DFT results

At the DFT (PBE) level, 4H-silicon carbide shows a mean electronic dielectric constant ε∞ of 7.067. In experiments on it, the electronic permittivity is 6.78 (4H, along c).
According to vdW-DF-cx, monoclinic In₂GaAlO₆ (space group Cm) has a volume per atom of 12 Å3/atom.
According to PET-OMat-S (machine-learned potential), rock-salt AgF (space group Fm-3m) has a volume per atom of 16 Å3/atom. Measurements on it find a volume of 14.89 Å³/atom (diffraction).
At the DFT (PBEsol) level, cubic ZrRu₃C (space group Pm-3m) (at p = 6 GPa) shows a volume per atom of 13 Å3/atom.
At the rev-vdW-DF2 level, rhombohedral Li₂Zn₂AlSb (space group R3m) (under uniaxial strain of +2% in the [0001] direction, other dimensions fixed) shows a DOS within ~0.2 eV of EF of 0.279 states/eV per atom.
At the DFT (PBEsol) level, InAlO3 (space group R3c) (+0.75% biaxial strain in the (0001) plane) (remark: without LO-TO splitting) shows a highest Γ-point phonon frequency of 666 cm-1.
At the MS2 level, orthorhombic HfVSe₄ (space group Cmmm) (remark: doubtful: it includes the strain energy of another functional's geometry) shows a ΔEf of -0.9 eV/atom.
According to HSE06 hybrid DFT, a sheet of AsSbSeTe2 has a theoretical bandgap energy of 1.1 eV.
At the DFT (PBEsol) level, trigonal W₂MoTaN₄ (space group P3m1) (-3.6% axial strain in the [1-100] direction) shows a volume per atom of 10 Å3/atom.
According to DFT-LDA, hexagonal GeHfO₄ (space group P6₃mc) has an effective mass of electrons of 0.70 mₑ.
According to AM05, orthorhombic SnPbO₃ (space group Amm2) has a mh* (harmonic average over directions) of 1.686 mₑ.
At the DFT (PBEsol) level, hexagonal AgAl (space group P-6m2) (biaxially strained by +0.8% in the (0001) plane) shows a cell parameter a of 2.955 Å, a lattice parameter c of 4.326 Å, a crystallographic density Dx of 6.844 g/cm^3, a nearest-neighbor distance averaged over all atoms of 2.755 Å, a shortest Ag–X distance (X in the first shell) of 2.755 Å and a first-shell Ag bond distance (max.) of 2.955 Å.